Computed values

Task: estimate the r2SCAN+rVV10 result for CsAg3Te2 [C2/m, #12].
Answer: density 6.70 g/cm³, energy above competing phases -22 meV/atom and cohesive energy 3.03 eV/atom

Task: estimate the HSE06 result for K2CaTiO4 [I-4, #82].
Answer: calculated least direct gap 5.31 eV

Q: What does HSE06 give for La(CN2)F [Cmcm]?
A: The electronic permittivity is 3.83, the lowest optical vibration at Γ is 94 cm⁻¹ and the highest vibration at Γ, with the longitudinal shift is 2252 cm⁻¹.

Task: estimate the r2SCAN+rVV10 result for Cs2PbGeBr6 [P21/m].
Answer: volume 37.1 Å³/atom

Q: What does r2SCAN with independent particles and HSE06's gap, at long wavelengths give for K3Si3B2O10Cl [P1, #1] (gap: HSE06, wavelength: 589, thickness: 500)?
A: The long-wave refractive index by independent particles is 1.58 and the long-wave birefringence by independent particles is 0.014.

Q: What does r2SCAN+D4 give for tetragonal WO3 [P4/nmm, #129] (remark: or more)?
A: The electron mass in the heaviest direction is 50 mₑ and the hole mass in the heaviest direction is 50 mₑ.
As measured, WO3 (P21/c) has an electron mass of 0.9 m_e (298 K, approximate value).

Q: What does HSE06 give for Sr2ZnTeO6 [C2/m, #12]?
A: The calculated least direct gap is 3.60 eV, the density is 6.13 g/cm³ and the energy above competing phases is 25 meV/atom.
When Sr2ZnTeO6 (C2/m) is measured, the band gap is 4.14 eV (powder, 298 K, diffuse reflectance).

Task: estimate the PBEsol result for Li2PtSb [F-43m, #216].
Answer: calculated band gap 0.00 eV

Q: What does HSE06 give for RbMgAs [P4/nmm]?
A: The calculated least direct gap is 1.85 eV.

Q: What does r2SCAN+rVV10, for the best-conducting or the mean polarisation give for Ba2CdTe [Fm-3m]?
A: The energy of the lowest plasmon for the best-conducting or the mean polarisation is 2.03 eV.

Q: What does r2SCAN give for YNi4B4 [P42/nmc, #137]?
A: The bulk modulus is 220 GPa.

Q: What does r2SCAN+rVV10 give for KAgMgTe2 [P3m1]?
A: The volume is 31.0 Å³/atom.